{"compound": "TaGeSi", "space_group": "P2, #3", "system": "at p = 8 GPa", "experiment": "TaGeSi (phase not stated) at ambient pressure: band gap = 0 eV (metallic, no gap)", "method": "PBE", "calculated band gap [eV]": 0.00}
{"compound": "InAlO3", "space_group": "R-3c", "system": "on the lattice of YAlO3", "method": "HSEsol", "calculated band gap [eV]": 3.41}
{"compound": "CoMn", "space_group": "Pm-3m", "method": "RPBE", "calculated band gap [eV]": 0.00}
{"compound": "molybdenum mononitride", "space_group": "P6_3/mmc, #194", "system": "under biaxial strain of +2% in the (0001) plane", "experiment": "unstrained MoN (hexagonal, ordered, P63mc): band gap = 0 eV (a metal, no gap)", "method": "LDA (VWN)", "calculated band gap [eV]": 0.00}
{"compound": "β-Ge3N4", "space_group": "P63/m", "method": "LAK", "calculated band gap [eV]": 2.65}
{"compound": "MnCu5", "space_group": "P2/m", "system": "+2.25% uniaxial strain along [001]", "method": "PBE", "calculated band gap [eV]": 0.00}
{"compound": "Sr2HfZrO6", "space_group": "Fm-3m, #225", "system": "at p = 5 GPa", "method": "mBJ", "calculated band gap [eV]": 4.83}
{"compound": "Ga7Te10", "space_group": "R32, #155", "system": "at p = 6 GPa", "method": "HSE06@PBE", "calculated band gap [eV]": 1.41}
{"compound": "Mg3ZnO4", "space_group": "Cmmm", "system": "+0.5% uniaxial strain along [100]", "method": "GLLB-SC", "calculated band gap [eV]": 5.73}
{"compound": "BaHfInSi2", "space_group": "Cmmm, #65", "system": "at p = 1.5 GPa", "method": "PBE", "calculated band gap [eV]": 0.00}
{"compound": "GaAlO3", "space_group": "R-3c, #167", "experiment": "GaAlO3 (alloy, R-3c): band gap = 6.45 eV (film, XPS energy-loss onset)", "method": "HSE06@PBE", "calculated band gap [eV]": 4.77}
{"compound": "YLuO3", "space_group": "P3m1, #156", "system": "uniaxial [0001] strain of +2.4%", "method": "HSE06@PBE", "calculated band gap [eV]": 6.15}
{"compound": "ordered Ga0.5Al0.5N", "space_group": "P3m1, #156", "system": "50% unlike-species pairs, P3m1 ordering", "method": "LDA", "calculated band gap [eV]": 3.00}
{"compound": "BiSbSe3", "system": "sheet", "method": "PBE", "calculated band gap [eV]": 0.57}
{"compound": "RuCoGeSi", "space_group": "P4mm, #99", "system": "fixed RuIrGeSi cell", "method": "LDA (VWN)", "calculated band gap [eV]": 0.00}
{"compound": "O3-NaScO2", "space_group": "R-3m", "method": "GW (G₀W₀@PBEsol)", "calculated band gap [eV]": 6.49}
{"compound": "KSbSe2", "space_group": "P2/c, #13", "method": "HSE06@PBE", "calculated band gap [eV]": 1.80}
{"compound": "antifluorite lithium selenide", "space_group": "Fm-3m, #225", "method": "r²SCAN+D3(BJ)", "calculated band gap [eV]": 3.47}
{"compound": "Mn3Ga", "space_group": "Pm-3n, #223", "experiment": "Mn3Ga (tetragonal DO22, I4/mmm): band gap = 0 eV (a metal, no gap)", "method": "LDA", "remark": "not the ground state", "calculated band gap [eV]": 0.00}
{"compound": "ordered In0.375Ga0.625N", "space_group": "Pm, #6", "method": "HSE06@PBE", "calculated band gap [eV]": 1.90}
{"compound": "ordered Sc0.5Al0.5N", "space_group": "P3m1, #156", "system": "at p = 6 GPa", "method": "WC", "calculated band gap [eV]": 3.19}
{"compound": "LaH3", "space_group": "Fm-3m", "system": "+1% uniaxial strain along [110]", "experiment": "unstrained LaH3 (Fm-3m): optical gap = 1.87 eV", "method": "revPBE", "calculated band gap [eV]": 0.00}
{"compound": "PtMoTe4", "space_group": "P-6m2, #187", "method": "PBE", "calculated band gap [eV]": 0.00}
{"compound": "Ni2AlAs", "space_group": "Pmc2_1, #26", "system": "under biaxial strain of -3% in the (010) plane", "method": "PBE", "calculated band gap [eV]": 0.00}
{"compound": "SnGe3S4", "space_group": "Pm", "experiment": "Ge0.75Sn0.25S (Pnma): band gap = 1.4 eV (nanostructure, diffuse reflectance)", "method": "GW (G₀W₀@PBE)", "calculated band gap [eV]": 1.27}
{"compound": "rubidium auride", "space_group": "Pm-3m, #221", "method": "HSE06", "calculated band gap [eV]": 0.53}
{"compound": "Mg2LiGe", "space_group": "F-43m, #216", "method": "MS2", "calculated band gap [eV]": 0.00}
{"compound": "cubic barium titanate", "experiment": "band gap = 3.41 eV (thermal gap from high-temperature equilibrium conductivity (above 600 C), conductivity minimum vs PO2)", "method": "GW (G₀W₀@PBE)", "calculated band gap [eV]": 3.11}
{"compound": "bismuth oxide", "space_group": "P-3m1, #164", "system": "at p = 3 GPa", "experiment": "Bi2O3 (α) at ambient pressure: band gap = 2.85 eV (indirect)", "method": "PBE0@PBE", "calculated band gap [eV]": 2.69}
{"compound": "2H-AgGaO2", "space_group": "P63/mmc", "experiment": "AgGaO2 (β, cristobalite type): band gap = 2.18 eV", "method": "WC", "calculated band gap [eV]": 0.80}
{"compound": "ZnSiO3", "space_group": "C2/m", "system": "-0.75% uniaxial strain along [010]", "method": "GLLB-SC", "calculated band gap [eV]": 5.20}
{"compound": "Al2NCl", "system": "sheet, +1.5% biaxial strain in its plane", "method": "PBEsol", "calculated band gap [eV]": 2.46}